Simulation summary

Compound	Space group	measured	Theory	Formation energy [eV/atom]
Ca3N2	R-3c	Ca3N2 (Ia-3): formation enthalpy -439 kJ/mol (by oxide melt drop solution calorimetry)	r²SCAN+rVV10	-1.0
zincblende magnesium selenide	-	MgSe (NaCl type (B1), Fm-3m): formation enthalpy -1.41 eV/atom (298 K)	r²SCAN	-1.5
Zn3Ni4V	I4/mmm	-	r²SCAN	-0.2
Rh8TlK7Rb16Cl48	P-3m1	-	HSEsol	-1.6
Ta3Li2N5	C2/m	-	GGA-PBEsol	-1.2
InSbS3	Cmc2_1	-	rev-vdW-DF2	-0.4
Ba5(BO3)3Cl	C2221	-	r²SCAN	-3.0
YFe2B6	Immm	-	r²SCAN	-0.5
Mg2VO4Br	Pbcm	-	r²SCAN	-2.6
rhombohedral potassium niobate	R3m	KNbO3 (orthorhombic perovskite, Amm2): formation enthalpy -1336 kJ/mol, or -2.769 eV/atom (powder, 298 K, oxide melt solution calorimetry with thermochemical cycle)	r²SCAN+rVV10	-2.8
Ga8Zn3Ca3	Immm	-	r²SCAN	-0.4
BeB2C2	Pmmn	-	r²SCAN	-0.1
zircon erbium orthovanadate	-	-	r²SCAN	-3.3
ordered CuGaSe1.5S0.5	C2	-	r²SCAN	-0.6
RuW31	Fm-3m	-	r²SCAN	0.0
PdIn31Te16Se32	P1	-	r²SCAN+rVV10	-0.5